DFT results

Al2Se5 (space group I4/m), +1% biaxial strain in the (001) plane, other dimensions held | HSE06 | calculated smallest valence-to-conduction band gap at the same k-point: 2.546 eV
CsRb3K2As2 (space group P3m1), pressurized to 1 GPa | HSE06 | calculated smallest valence-to-conduction band gap at the same k-point: 0.775 eV
AgNCO (space group Cmcm), (010) in-plane biaxial strain of +1.6% | HSE06+D3 (remark: doubtful: it relaxed to a cell whose proportions differ from the given one's by over 8%) | calculated smallest valence-to-conduction band gap at the same k-point: 3.743 eV | energy difference ΔE with respect to the unstrained lattice: 0.351 meV/atom | average in-plane stress (tensile positive): 0.432 GPa
Sn2GeS3Se3 (space group P3m1) | HSE06+D3(BJ) | calculated smallest valence-to-conduction band gap at the same k-point: 1.383 eV | reciprocal of the direction-averaged inverse hole effective mass: 0.526 mₑ | G_Hill: 25.63 GPa | modulus of elasticity (Hill average): 64.10 GPa | elastic constant C11: 134.4 GPa | elastic constant C12: 42.31 GPa
AgCuMgSnTe4 (space group I-4), uniaxially strained by -2% along [001] | B3PW91 | calculated smallest valence-to-conduction band gap at the same k-point: 1.112 eV
Au2BrI (space group P-421m), pressurized to 2 GPa | rVV10 | calculated smallest valence-to-conduction band gap at the same k-point: 1.170 eV
AgPbTeF (space group P4/nmm), pressurized to 6 GPa | MVS | calculated smallest valence-to-conduction band gap at the same k-point: 2.344 eV
Sr2Bi2O7 (space group Imma), uniaxially strained by -1.6% along [001] | MS1 | calculated smallest valence-to-conduction band gap at the same k-point: 1.076 eV
Na3Sr3AsSb2 (space group P-62m), pressurized to 6 GPa | DSH | calculated smallest valence-to-conduction band gap at the same k-point: 1.900 eV
B2NP (space group I-42d), uniaxially strained by -2% along [100] | WC | calculated smallest valence-to-conduction band gap at the same k-point: 2.274 eV
Ga3BAs2Sb2 (space group Pmm2) | HSE06 | calculated smallest valence-to-conduction band gap at the same k-point: 0.440 eV
ZrPt3S8 (space group P-3m1), keeping the Hf3ZrS8 lattice | BEEF-vdW | calculated smallest valence-to-conduction band gap at the same k-point: 1.040 eV
K2PbSTe (space group P21/m) | r²SCAN | calculated smallest valence-to-conduction band gap at the same k-point: 1.646 eV
InGa3As4 (space group P3m1) | r²SCAN | calculated smallest valence-to-conduction band gap at the same k-point: 0.374 eV [measured: In0.25Ga0.75As (alloy, F-43m): band gap = 1.18 eV (film, strained on GaAs, optical measurement)]
Ba2GeO4 (space group I4/mmm), keeping the Ba2SnO4 lattice | LDA | calculated smallest valence-to-conduction band gap at the same k-point: 2.325 eV
CuAl2Se3I (space group Cm), pressurized to 2 GPa | HSE06 | calculated smallest valence-to-conduction band gap at the same k-point: 2.483 eV
CsKSb2O4 (space group C2) | r2SCAN+D3(BJ) | calculated smallest valence-to-conduction band gap at the same k-point: 2.767 eV
Ti2CN4 (space group P-3m1) | GW (G0W0@r2SCAN) | calculated smallest valence-to-conduction band gap at the same k-point: 2.369 eV
Cd2Zn2S3Se (space group P3m1) | r²SCAN | calculated smallest valence-to-conduction band gap at the same k-point: 1.305 eV
Ba2Sr2As2O (space group I4/mmm) | HSE06 | calculated smallest valence-to-conduction band gap at the same k-point: 1.208 eV | reciprocal of the direction-averaged inverse hole effective mass: 0.309 mₑ
chalcopyrite MgSiAs2, [001], [100] shear strain component = +1.8% | DD-RSH-CAM | calculated smallest valence-to-conduction band gap at the same k-point: 1.842 eV [measured: unstrained MgSiAs2 (I-42d): band gap = 1.83 eV]
BaCaBeSb2 (space group Cmc21), at 1 GPa | HSE06 | calculated smallest valence-to-conduction band gap at the same k-point: 0.782 eV
MgTiRhAl (space group F-43m) | GW (G0W0@r2SCAN) | calculated smallest valence-to-conduction band gap at the same k-point: 1.611 eV
LiLuS2 (space group I41/amd) | B1WC | calculated smallest valence-to-conduction band gap at the same k-point: 2.939 eV